Task: estimate the r2SCAN result for NbZrHfN3 (space group I4mm).
Answer: density of states within about 0.2 eV of the Fermi energy 0.340 states/eV per atom

Q: What does PBE give for Cd2Pb8S5Te5 (space group Cm)?
A: The average electron effective mass is 0.27 m₀.

Q: What does PET-OMat-S (machine-learned potential) give for MgZnSe2 (space group Fd-3m)?
A: The mean atomic volume is 20.2 Å³ per atom.

Task: estimate the r2SCAN result for SiGeN2O (space group P21) (remark: doubtful).
Answer: hole conductivity effective mass (directional harmonic mean) 2.110 m₀

Task: estimate the PBE result for Ag5CuSn2 (space group Pmm2).
Answer: mean atomic volume 18.8 Å³ per atom

Task: estimate the PBEsol result for ordered CoGe0.5Si0.5 (space group P21) ([010], [001] shear strain component = +1.5%).
Answer: strain energy 0.875 meV atom⁻¹ and shearing stress 1.668 GPa

Task: estimate the SevenNet-0 (machine-learned potential) result for Fe3TiGe8 (space group C222).
Answer: mean atomic volume 15.5 Å³ per atom

Task: estimate the PBEsol result for 8H-SiC (+3% biaxial strain parallel to (10-10)) (remark: doubtful).
Answer: strain energy 30.00 meV atom⁻¹

Task: estimate the CHGNet 0.3.0 (machine-learned potential) result for Mo4W3 (space group Fmmm) (+1.6% biaxial strain parallel to (001)).
Answer: mean atomic volume 16.2 Å³ per atom

Q: What does PET-MAD-S 1.6 (machine-learned potential) give for ordered Si0.125Ge0.875 (space group Pmm2)?
A: The mean atomic volume is 22.5 Å³ per atom.

As measured, MgSiO3 (R-3) has a volume of 8.75 Å³/atom (diffraction).
Task: estimate the PW91 result for akimotoite (MgSiO3).
Answer: mean atomic volume 9.0 Å³ per atom

Q: What does PBEsol give for a two-dimensional structure of WTaSe4?
A: The WF is 5.34 eV.